LaPdIn2 [Fm-3m, cubic] was studied in DFT-LDA, where its density of states within about 0.4 eV of the Fermi level equals 0.479 states/eV per atom, its shear modulus (Hill average) equals 8.16 GPa, its Young's modulus (Hill average) equals 23.76 GPa, its highest zone-centre vibration of the computed cell equals 168.6 cm⁻¹, its Poisson's ratio (Hill average) equals 0.455 and its longitudinal speed of sound in a polycrystal equals 3.310 km/s.

Within r2SCAN+rVV10, Sn5Pb4Si3 [P3m1] (on the lattice of Sn5Ge4Si3) is found to have a density of states within about 0.4 eV of the Fermi level of 0.171 states/eV per atom.

CuSnO3 [Pnma] was studied in PBEsol+SOC, where its density of states within about 0.4 eV of the Fermi level equals 0.530 states/eV per atom, its largest spin moment on one atom equals 0.591 μB and its largest orbital moment on one atom, in size equals 0.097 μB.

Within r2SCAN+rVV10, Hf3Te2 [I4/mmm, tetragonal] is found to have a density of states within about 0.4 eV of the Fermi level of 0.474 states/eV per atom.

MgZn2Ge3As6 [C2] was studied in MS1, where its density of states within about 0.4 eV of the Fermi level equals 0.086 states/eV per atom.

MnGa4 [Im-3m] (+1% biaxial strain in the (111) plane) was studied in DFT (PBEsol), where its density of states within about 0.4 eV of the Fermi level equals 0.411 states/eV per atom, its highest zone-centre vibration of the computed cell equals 351.2 cm⁻¹, its largest spin moment on one atom equals 1.085 μB, its energy relative to the unstrained cell equals 2.238 meV/atom and its mean in-plane stress, positive in tension equals 2.122 GPa. When MnGa4 (Im-3m) is measured, the ordered moment is 0.8 μB (for Mn, at 1.5 K, by neutron powder diffraction, on a polycrystal).

Rh6CuNiAl4 [I4/mmm] (-2.25% biaxial strain in the (100) plane) was studied in HSE06 hybrid DFT, where its density of states within about 0.4 eV of the Fermi level equals 0.274 states/eV per atom, its spin polarisation near the Fermi level equals -7.02 %, its largest spin moment on one atom equals 1.360 μB, its energy relative to the unstrained cell equals 17.38 meV/atom and its mean in-plane stress, positive in tension equals -10.09 GPa.

Within DFT-LDA, Zr3Te2 [I4/mmm, tetragonal] is found to have a density of states within about 0.4 eV of the Fermi level of 0.716 states/eV per atom.